DFT results

| crystal | space group | system | theory | remark | result | experiment |
|---|---|---|---|---|---|---|
| ordered In0.25Al0.75As0.75P0.25 | Pm, #6 | - | HSEsol | - | theoretical lowest direct band-gap energy E_dir 1.913 eV | - |
| ordered Sn0.25Si0.75 | P3m1, #156 | -2% strain applied along the [0001] axis | HSE06 | - | theoretical lowest direct band-gap energy E_dir 0.551 eV | - |
| Ti2Ge5C7 | R3m, #160 | - | GFN1-xTB (tight binding) | - | theoretical lowest direct band-gap energy E_dir 1.289 eV | - |
| SiO2 | P6322, #182 | +1.6% strain applied along the [0001] axis | HSE06 | - | theoretical lowest direct band-gap energy E_dir 7.336 eV; total energy per atom referenced to zero strain 2.886 meV/atom; σ (uniaxial, tension positive) 3.666 GPa | unstrained SiO2 (P42/mnm): optical gap 8.75 eV (single crystal, 290 K, optical absorption threshold) |
| AgLiZnTe2 | P3m1, #156 | - | mBJ+SOC | - | theoretical lowest direct band-gap energy E_dir 1.338 eV | - |
| ordered HgBr1.5I0.5 | Cm, #8 | - | HSE06+D3 | - | theoretical lowest direct band-gap energy E_dir 3.103 eV | - |
| BaSr2CaO4 | Cmmm | -2.4% biaxial strain in the (001) plane | HSE06 | - | theoretical lowest direct band-gap energy E_dir 4.237 eV | - |
| HfTeH2 | I4mm | - | GLLB-SC | - | theoretical lowest direct band-gap energy E_dir 2.397 eV | - |
| LuAlTa2O8 | Cmmm | - | HSE06 | - | theoretical lowest direct band-gap energy E_dir 4.133 eV | - |
| CdZn4Se4Te | R3m | - | r2SCAN | - | theoretical lowest direct band-gap energy E_dir 0.240 eV | - |
| Hf2GeS4Se2 | Cm, #8 | [010] axis strained by -1.5%, remaining dimensions unchanged | rVV10 | doubtful: the gap is so narrow that the bands may be crossed or inverted | theoretical lowest direct band-gap energy E_dir 0.297 eV | - |
| Ba2CaS3 | Immm, #71 | - | DD-r2SCANH | - | theoretical lowest direct band-gap energy E_dir 3.757 eV | - |
| Ca2SnF8 | C2/m, #12 | applied [010]–[001] shear of +0.75% | DD-RSH-CAM | - | theoretical lowest direct band-gap energy E_dir 11.41 eV | - |
| CdP2 | Pna21, #33 | +2.4% isotropic strain within the (001) plane | M05-2X | - | theoretical lowest direct band-gap energy E_dir 4.349 eV | unstrained CdP2 (P43212): band gap 2.02 eV (single crystal, 293 K) |
| ordered In0.5Al0.5P0.75As0.25 | R3m, #160 | +2% strain applied along the [0001] axis | LDA | - | theoretical lowest direct band-gap energy E_dir 0.599 eV | - |
| Pb2CdS2Se | Cm | +3% biaxial strain in the (001) plane | HSE06 | - | theoretical lowest direct band-gap energy E_dir 1.604 eV | - |
| LiAsF6 | Fm-3m, #225 | - | HSE06 | - | theoretical lowest direct band-gap energy E_dir 8.055 eV | - |
| ordered Si0.5Sn0.5 | P63mc, #186 | +2% biaxial strain in (0001), no Poisson relaxation | r2SCAN | - | theoretical lowest direct band-gap energy E_dir 0.332 eV | - |
| CaClI | C2/m, #12 | - | HISS | - | theoretical lowest direct band-gap energy E_dir 5.819 eV | - |
| Bi2O2Se | I4/mmm, #139 | applied [001]–[110] shear of +1.5% | HSE06 | - | theoretical lowest direct band-gap energy E_dir 2.186 eV; total energy per atom referenced to zero strain 0.141 meV/atom; σ_shear 0.173 GPa | - |
| ScIn2AlO6 | C2/m, #12 | - | PBEsol | - | theoretical lowest direct band-gap energy E_dir 1.608 eV | - |
| Mg2HgP2 | P3m1, #156 | - | MN15 | - | theoretical lowest direct band-gap energy E_dir 2.387 eV | - |
| RbCdInBr6 | P312 | on the lattice of RbCdInCl6 | PBEsol0+SOC | - | theoretical lowest direct band-gap energy E_dir 4.478 eV | - |
| Cs2YbCl4 | I4/mmm, #139 | +1.5% biaxial strain in (001), no Poisson relaxation | r2SCAN50 | - | theoretical lowest direct band-gap energy E_dir 6.929 eV; total energy per atom referenced to zero strain 2.488 meV/atom; mean biaxial stress (tension positive) 0.705 GPa | - |
| Be2Zn3Se4Te | R3m | -3% biaxial strain in the (11-20) plane | EV93 | - | theoretical lowest direct band-gap energy E_dir 2.153 eV | - |
| Ga2CS | I-42d, #122 | at the lattice parameters of Al2CS | OFR2 | - | theoretical lowest direct band-gap energy E_dir 1.713 eV | - |
| vacancy-ordered double perovskite Rb2PdCl6 | - | - | HSE06@PBE | - | theoretical lowest direct band-gap energy E_dir 2.466 eV | - |
| MgPb3S2Se2 | Pmm2, #25 | - | SCAN | - | theoretical lowest direct band-gap energy E_dir 0.521 eV | - |
| ScInCaSe3 | Cmcm, #63 | - | r2SCAN0 | - | theoretical lowest direct band-gap energy E_dir 2.805 eV | - |
| ordered Rb0.5Na0.5HI2 | I222, #23 | - | HISS | - | theoretical lowest direct band-gap energy E_dir 4.935 eV; hole effective mass mh* harmonically averaged over directions 0.830 m_e | - |
| Cs2MgI2Cl2 | I4/mmm, #139 | -2.25% strain applied along the [100] axis | HSE06 | - | theoretical lowest direct band-gap energy E_dir 4.476 eV; total energy per atom referenced to zero strain 1.095 meV/atom; σ (uniaxial, tension positive) -0.417 GPa | - |
| InGa5BAs7 | R3m, #160 | -1.5% strain applied along the [0001] axis | HSE06 | - | theoretical lowest direct band-gap energy E_dir 0.155 eV; total energy per atom referenced to zero strain 2.534 meV/atom; σ (uniaxial, tension positive) -2.377 GPa | - |